GGA-PBEsol gives calcium hexaboride (CaB$_6$) [#221] a volume of 10.1 A^3/atom. Experiment gives CaB6 (Pm-3m) a volume of 10.21 Å³/atom (diffraction). EDIP (force field) gives 4H-silicon carbide (+3% uniaxial strain along [0001]) a volume of 10.6 A^3/atom. When unstrained SiC (R3m) is measured, the volume is 10.33 Å³/atom (diffraction). r²SCAN gives MnCoPt$_6$ [#123] a volume of 14.8 A^3/atom. WC gives Al4PN3 [P-43m] a volume of 12.7 A^3/atom. GGA-PBEsol predicts that Tl$_2$MnGeTe$_4$ [#121] (+2.4% biaxial strain in the (001) plane) has a volume of 30.0 A^3/atom. As measured, unstrained Tl2MnGeTe4 (I-42m) has a volume of 30.70 Å³/atom (175 K, diffraction). GGA-PBEsol predicts that Ga$_3$P$_2$As [#8] (Imm2 order) has a volume of 20.9 A^3/atom. GGA-PBE gives MnFeCoSi [#82] a volume of 11.9 A^3/atom. SevenNet-0 (machine-learned potential) gives L12 ScIn$_3$ a volume of 23.4 A^3/atom. As measured, it has a volume of 22.18 Å³/atom (diffraction). GGA-PBEsol predicts that hafnium nitride (HfN) [#194] (+1.2% uniaxial strain along [0001]) has a volume of 11.5 A^3/atom. When unstrained HfN (Fm-3m) is measured, the volume is 11.53 Å³/atom (diffraction). GGA-PBEsol gives alpha-lithium gallate (-1% uniaxial strain along [0001]) a volume of 8.8 A^3/atom. When unstrained LiGaO2 (Pna21) is measured, the volume is 10.75 Å³/atom (diffraction). GGA-PBE gives ordered Ga$_{0.75}$Al$_{0.25}$P [#160] a volume of 20.8 A^3/atom. MACE-MPA-0 (machine-learned potential) gives baddeleyite (zirconium dioxide) a volume of 12.3 A^3/atom. In experiments on ZrO2 (P21/c), the volume is 11.88 Å³/atom (diffraction).